HSE03 gives ordered Sc0.5In0.5N (R-3m, #166) (uniaxial strain ∥ [0001]: -4.5%) (remark: doubtful: it includes the strain energy of another functional's geometry) a strain energy per atom of 31.76 meV/atom.
PBE+D3(BJ) predicts that bulk Janus 3R-MoSSe (biaxially strained by -2% in the (0001) plane) has a static ε_r of 14.1.
HSE06@PBE gives an ultrathin sheet of Bi2OTe2 an E_vac − E_CBM of 4.41 eV.
DFT (LDA) predicts that hcp Au (P6_3/mmc, #194) ((11-20) biaxial strain, ε_∥ = +1%, ε_⊥ = 0) (remark: doubtful) has a density of states N(E) averaged over approximately E_F ± 0.2 eV of 0.318 states/eV per atom.
DFT-PBE predicts that SrCaHf2O6 (P4/mmm) (remark: doubtful) has a harmonic average of the effective mass of holes over crystal directions of 1.280 m0.
DFT-PBEsol gives MnFe2 (C2/m, #12) (biaxially strained by +1.5% in the (001) plane) an a of 7.831 angstrom, a lattice constant b of 3.493 angstrom, a c of 2.436 angstrom, a ρ of 8.725 g/cm3, an average nearest-neighbor distance ⟨d_NN⟩ of 2.432 angstrom and a smallest first-neighbour distance of iron of 2.431 angstrom.
PBE0@PBE predicts that GaAl5As6 (Pmm2, #25) (uniaxial strain ∥ [010]: -1%) has a calculated energy band gap of 2.70 eV.
DFT-PBEsol predicts that ordered PtGe0.25Si0.75 (Pm, #6) (remark: doubtful: it includes the strain energy of another functional's geometry) has a formation energy per atom of -0.66 eV atom⁻¹.
DFT-r2SCAN predicts that Ba4Zr3SnO12 (P4/mmm, #123) has a lowest ω_opt(Γ) (< 0 if imaginary) of 62.68 1/cm.
Experimentally, Sn3N4 (γ, spinel, Fd-3m) at ambient pressure has a band gap of 1.55 eV. PBE+D3(BJ) predicts that Sn3N4 (P6_3/m, #176) (at 20 GPa, starting from the P63/m structure) has a calculated lowest direct band-gap energy E_dir of 1.026 eV.
Experimentally, GeSe (Pnma) has a volume of 22.57 Å³/atom (diffraction). DFT-PBE gives rhombohedral GeSe (R3m, #160) a V/N of 23.8 Å³ per atom.
PBE+D3(BJ) predicts that TaPtTe4 (C2/m, #12) has a density of states N(E) averaged over approximately E_F ± 0.2 eV of 0.607 states/eV per atom.
When Sr2MgMoO6 (I4/m) is measured, the band gap is 2.7 eV (powder, diffuse reflectance). DFT-r2SCAN gives cubic double perovskite Sr2MgMoO6 a calculated lowest direct band-gap energy E_dir of 2.434 eV.
DFT (LDA) predicts that GeSSe (P3m1) has a shear modulus (VRH average) of 13.85 GPa, an aggregate Young's modulus Y (VRH) of 37.30 GPa, a c11 of 91.45 GPa, a c12 of 61.62 GPa, a c13 of 25.24 GPa and a c33 of 33.02 GPa.
Experiment gives LiZnP (F-43m) a highest zone-centre phonon of 363 cm⁻¹ (Raman scattering). DFT-PBE gives half-Heusler LiZnP (remark: without LO-TO splitting) a maximum zone-center phonon frequency (no LO-TO splitting) of 357 1/cm.
PET-MAD-S 1.6+D3(BJ) (machine-learned potential) gives InB3N2P2 (P21/m) a V/N of 14.0 Å³ per atom.
DFT-PBEsol predicts that CuZr (Cm, #8) (biaxially strained by +2% in the (010) plane) has a density of states N(E) averaged over approximately E_F ± 0.2 eV of 1.037 states/eV per atom, a strain energy per atom of 6.752 meV/atom and an average in-plane stress (σ_xx + σ_yy)/2 (tensile > 0) of 3.100 GPa.
DFT-PBE predicts that AuNiAl4 (Cccm) (remark: doubtful: the average over energy may be far from the value at the Fermi level itself, and can even change the other way) has a density of states N(E) averaged over approximately E_F ± 0.4 eV of 0.390 states/eV per atom.
DFT-PBEsol predicts that Si (C2/m) (+0.8% biaxial strain in the (001) plane) has a strain energy per atom of 1.279 meV/atom and an average in-plane stress (σ_xx + σ_yy)/2 (tensile > 0) of 1.229 GPa.
PET-OMat-S (machine-learned potential) gives ZrSn3S8 (R-3m, #166) a shear modulus (VRH average) of 22.95 GPa, an aggregate Young's modulus Y (VRH) of 56.89 GPa, a c11 of 73.69 GPa, a c12 of 21.23 GPa, a c13 of 15.77 GPa and a c33 of 74.81 GPa.
SevenNet-0+D3(BJ) (machine-learned potential) predicts that BiIn2SbTe6 (R3m, #160) has a formation energy per atom of -0.25 eV atom⁻¹.
HSE06+D3(BJ) gives AlB3Sb4 (Pmm2, #25) (at 1 GPa) a calculated energy band gap of 0.00 eV.
DFT-r2SCAN predicts that BaK2S2 (P-3m1) has a compression modulus of 29 GPa.
DFT-PBE gives RhPtPb4 (Cmme) (+2% uniaxial strain along [100], other dimensions held) (remark: doubtful) a density of states N(E) averaged over approximately E_F ± 0.4 eV of 0.540 states/eV per atom.